## Mg2Cd5S5Se2 (space group #160)
PBEsol results
volume: 19.8 Å3/atom

## CsInMo2O8 (space group #164)
HSE06 results
theoretical direct band gap: 5.872 eV

## ordered K0.5Na0.5Mg0.5Cd0.5Bi (space group #25)
rev-vdW-DF2 results
remark: doubtful: it includes the strain energy of another functional's geometry
ΔE_f: -0.38 eV per atom

## CsNa2P (space group #160)
SevenNet-0 (machine-learned potential) results
ΔE_f: -0.27 eV per atom

## Ag3TeO3F3 (space group #146)
HSE06 results
theoretical bandgap energy: 1.60 eV

## In4P2BiSb (space group #25)
PET-OMat-S (machine-learned potential) results
remark: without LO-TO splitting
highest phonon wavenumber at q = 0 (without LO–TO splitting): 274 1/cm

## KLi2AcBi2 (space group #164)
r2SCAN results
theoretical density: 6.044 g/cm³
nearest-neighbor distance averaged over all atoms: 3.085 Å
cell parameter a: 4.907 Å
c lattice constant: 9.195 Å
average of the 12 shortest interatomic distances from the K site: 3.709 Å

## Zr2NiSi2 (space group #71)
PET-OMat-S (machine-learned potential) results
remark: without LO-TO splitting
highest phonon wavenumber at q = 0 (without LO–TO splitting): 384 1/cm

## La2Zn2Cu (space group #12)
PBEsol results
mean density of states in a window of roughly ±0.2 eV centred on E_F: 0.801 states/eV per atom
arithmetic mean of the Voigt and Reuss shear moduli: 15.92 GPa
E_VRH: 43.60 GPa
Hill-averaged Poisson ratio: 0.369
isotropic aggregate V_P: 3.297 km/s
transverse wave speed c_T in a polycrystalline solid: 1.501 km/s

## LaPt2Pb2 (space group #129)
PBEsol results
ΔE_f: -0.52 eV per atom

## CrMnAl (space group #107)
MACE-MPA-0 (machine-learned potential) results
lowest optical phonon frequency at Γ (imaginary shown as negative): 193.7 1/cm

## LaLuO3 (space group P3m1), +1.5% uniaxial strain along [11-20]
PBEsol results
ε_s: 21.2
expt.: unstrained LaLuO3 (perovskite, Pnma): static permittivity 22 (single crystal)

## CClN (space group #107)
LDA results
volume: 21.0 Å3/atom
expt.: CClN (Pmmn): volume 21.63 Å³/atom (diffraction)

## ordered PbS0.625Se0.375 (space group #12), C2/m ordered phase, 46% dissimilar pairs
HSE06 results
theoretical bandgap energy: 0.86 eV

## V3In (space group #123)
r2SCAN results
volume: 15.2 Å3/atom

## ordered Ge0.5Sn0.5Se0.75Te0.25 (space group #99)
PET-OMAD-S (machine-learned potential) results
volume: 25.3 Å3/atom